Crystal & Space group & Case & Functional & Remark & Result & experiment \\
\hline
open-framework Si (Si24) & Cmcm & - & DFT-PBEsol & - & frequency of the lowest Γ-point optical mode (negative values denote imaginary frequencies) 54.77 1/cm; orientation-averaged phonon thermal conductivity at room temperature 48.82 W m-1 K-1; lattice thermal conductivity (κ_xx + κ_yy + κ_zz)/3 at room temperature with one isotope per element 50.31 W m-1 K-1 & Si (diamond, Fd-3m): thermal conductivity = 148 W/(m K) \\
FeIr7 & Fm-3m & pressurized to 15 GPa & DFT-HSE06 & not the ground state & frequency of the lowest Γ-point optical mode (negative values denote imaginary frequencies) 106.5 1/cm & - \\
AsAu2O8P & C2 & uniaxial [010] strain of +3.6% & DFT-r2SCAN & - & frequency of the lowest Γ-point optical mode (negative values denote imaginary frequencies) 91.03 1/cm; ε_∞ (isotropic average) 3.897; n_∞ (orientational average) 1.974 & - \\
chalcopyrite CuInTe2 & - & uniaxial [100] strain of -2% & DFT-PBEsol & - & frequency of the lowest Γ-point optical mode (negative values denote imaginary frequencies) 47.59 1/cm & - \\
CsK2BiF6 & R3 & - & DFT-PBEsol & - & frequency of the lowest Γ-point optical mode (negative values denote imaginary frequencies) 57.62 1/cm; ε_∞ (isotropic average) 2.248; n_∞ (orientational average) 1.499; Δn (n_e − n_o) -0.017 & - \\
cubic Cu3N & - & - & DFT-HSE06 & - & frequency of the lowest Γ-point optical mode (negative values denote imaginary frequencies) 106.0 1/cm & - \\
GeSc2Zn3 & R-3m & - & HISS & - & frequency of the lowest Γ-point optical mode (negative values denote imaginary frequencies) 87.17 1/cm & - \\
AuCa2Si & Fm-3m & - & DFT-HSE06 & - & frequency of the lowest Γ-point optical mode (negative values denote imaginary frequencies) 64.81 1/cm & - \\
HgS4Te2Zn5 & R3 & shear strain of +4.5% between the [11-20] and [0001] directions & DFT-HSE06 & - & frequency of the lowest Γ-point optical mode (negative values denote imaginary frequencies) 42.05 1/cm & - \\
CoWF6 & R-3 & - & DFT-PBEsol & - & frequency of the lowest Γ-point optical mode (negative values denote imaginary frequencies) 88.52 1/cm & - \\
GaGePb & R-3m & - & MACE-MPA-0 (machine-learned potential) & - & frequency of the lowest Γ-point optical mode (negative values denote imaginary frequencies) 26.36 1/cm & - \\
AgLaZnIn2 & I-4m2 & - & PET-MAD-S 1.6 (machine-learned potential) & - & frequency of the lowest Γ-point optical mode (negative values denote imaginary frequencies) 28.74 1/cm & - \\
WTi2ZrC4 & R3m & - & MACE-MPA-0 (machine-learned potential) & - & frequency of the lowest Γ-point optical mode (negative values denote imaginary frequencies) 84.66 1/cm & - \\
Cd7Se5Te2 & R-3m & - & DFT-PBEsol & - & frequency of the lowest Γ-point optical mode (negative values denote imaginary frequencies) 27.87 1/cm & - \\
Nb2Ta4Mo3 & P-3m1 & - & PET-OMAD-S (machine-learned potential) & - & frequency of the lowest Γ-point optical mode (negative values denote imaginary frequencies) 79.94 1/cm & - \\
AgKLiTe4V & I-4 & in the KNaLiVTe4 lattice & PET-MAD-S 1.6+D3(BJ) (machine-learned potential) & - & frequency of the lowest Γ-point optical mode (negative values denote imaginary frequencies) 36.90 1/cm & - \\
CdMg2S2Se & R3m & at 4 GPa & HISS & - & frequency of the lowest Γ-point optical mode (negative values denote imaginary frequencies) 42.26 1/cm & - \\
LiInSn2O6 & R3 & - & DFT-r2SCAN & - & frequency of the lowest Γ-point optical mode (negative values denote imaginary frequencies) 148.9 1/cm; ε_∞ (isotropic average) 4.083; n_∞ (orientational average) 2.021; Δn (n_e − n_o) -0.026 & - \\
Ag2CdSnTe4 & I-42m & - & DFT-PBEsol & - & frequency of the lowest Γ-point optical mode (negative values denote imaginary frequencies) 28.18 1/cm; orientation-averaged phonon thermal conductivity at room temperature 1.805 W m-1 K-1; lattice thermal conductivity perpendicular to the c axis at room temperature 1.845 W m-1 K-1; lattice contribution to the c-axis thermal conductivity at room temperature 1.723 W m-1 K-1; lattice thermal conductivity (κ_xx + κ_yy + κ_zz)/3 at room temperature with one isotope per element 1.814 W m-1 K-1 & - \\
Al2PtYZn & I4mm & - & DFT-HSE06 & - & frequency of the lowest Γ-point optical mode (negative values denote imaginary frequencies) 83.75 1/cm & - \\
TiSn3S3Se5 & P3m1 & -0.8% uniaxial strain along [1-100] & rVV10 & - & frequency of the lowest Γ-point optical mode (negative values denote imaginary frequencies) -53.94 1/cm & - \\
Ag4HfSc & P4/mmm & - & DFT-HSE06 & - & frequency of the lowest Γ-point optical mode (negative values denote imaginary frequencies) 84.64 1/cm & - \\
Ba2InO6Ru & Fm-3m & - & MACE-MPA-0 (machine-learned potential) & not the ground state & frequency of the lowest Γ-point optical mode (negative values denote imaginary frequencies) 18.49 1/cm & - \\
MgTa2O6 & C2/m & - & DFT-PBEsol & - & frequency of the lowest Γ-point optical mode (negative values denote imaginary frequencies) -93.80 1/cm; ε_∞ (isotropic average) 4.162; n_∞ (orientational average) 2.040 & MgTa2O6 (P42/mnm): refractive index = 2.18 (along c, direct focusing in a polarizing microscope) \\
Ba2BrSb & P4/mmm & - & DFT-PBEsol & - & frequency of the lowest Γ-point optical mode (negative values denote imaginary frequencies) 33.43 1/cm & - \\
CaCuNi & Imma & - & DFT-PBEsol & - & frequency of the lowest Γ-point optical mode (negative values denote imaginary frequencies) 131.7 1/cm; λ_ep 0.167; electronic MFP λ_e (T = 300 K) 14.94 nm & - \\
Si3Te4 & R-3m & - & rVV10 & - & frequency of the lowest Γ-point optical mode (negative values denote imaginary frequencies) 23.62 1/cm & - \\
Cd2InO8Sc3 & R-3m & - & DFT-r2SCAN & - & frequency of the lowest Γ-point optical mode (negative values denote imaginary frequencies) 106.5 1/cm; ε_∞ (isotropic average) 4.196; n_∞ (orientational average) 2.049; Δn (n_e − n_o) 0.005 & - \\
CuAu-ordered CuInS2 & - & (001) biaxial strain, ε = +1% & PET-MAD-S 1.6+D3(BJ) (machine-learned potential) & - & frequency of the lowest Γ-point optical mode (negative values denote imaginary frequencies) 63.12 1/cm & - \\
In2Pb & C2/m & - & PET-MAD-S 1.6 (machine-learned potential) & - & frequency of the lowest Γ-point optical mode (negative values denote imaginary frequencies) 23.16 1/cm & - \\
SrO2 & Cmcm & -2% uniaxial strain along [100] & r2SCAN+D4 & - & frequency of the lowest Γ-point optical mode (negative values denote imaginary frequencies) 79.51 1/cm; ε_∞ (isotropic average) 2.682; n_∞ (orientational average) 1.638 & - \\
AlB2GaP4 & Amm2 & - & PET-OMAD-S (machine-learned potential) & - & frequency of the lowest Γ-point optical mode (negative values denote imaginary frequencies) 97.82 1/cm; orientation-averaged phonon thermal conductivity at room temperature 63.43 W m-1 K-1; lattice thermal conductivity (κ_xx + κ_yy + κ_zz)/3 at room temperature with one isotope per element 67.12 W m-1 K-1 & - \\